Simulation summary

PET-OMat-S (machine-learned potential) run on CoCuAl2 (Pmc2_1) finished: arithmetic mean of the Voigt and Reuss shear moduli = 49.36 GPa, E_Hill = 131.6 GPa, polycrystalline Poisson's ratio ν (Hill average) = 0.333, longitudinal acoustic velocity (polycrystalline average) = 5.853 km s⁻¹, polycrystalline transverse sound velocity = 2.927 km s⁻¹, Debye characteristic temperature from elastic data = 418.9 K
DFT (PBE) run on GaN (P63/mmc) finished: arithmetic mean of the Voigt and Reuss shear moduli = 80.45 GPa, E_Hill = 201.9 GPa, energy relative to wurtzite = 235.5 meV per atom, polycrystalline Poisson's ratio ν (Hill average) = 0.255, longitudinal acoustic velocity (polycrystalline average) = 6.414 km s⁻¹ [expt.: GaN (P63mc): shear modulus = 118 GPa, Young's modulus = 295 GPa (nanoindentation), Poisson's ratio = 0.18 (single crystal, 298 K), longitudinal speed of sound = 7.8 km/s (from the single-crystal elastic constants)]
PET-MAD-S 1.6 (machine-learned potential) run on Ag4SbAs (P4mm) finished: arithmetic mean of the Voigt and Reuss shear moduli = 7.43 GPa, E_Hill = 21.55 GPa, C11 = 86.14 GPa, C12 = 62.15 GPa, C13 = 61.05 GPa, C33 = 115.6 GPa
GFN1-xTB (tight binding) run on GaAlAs2 (P3m1) finished: arithmetic mean of the Voigt and Reuss shear moduli = 29.41 GPa, E_Hill = 76.09 GPa, energy relative to the Pmc21 phase = 3.97 meV per atom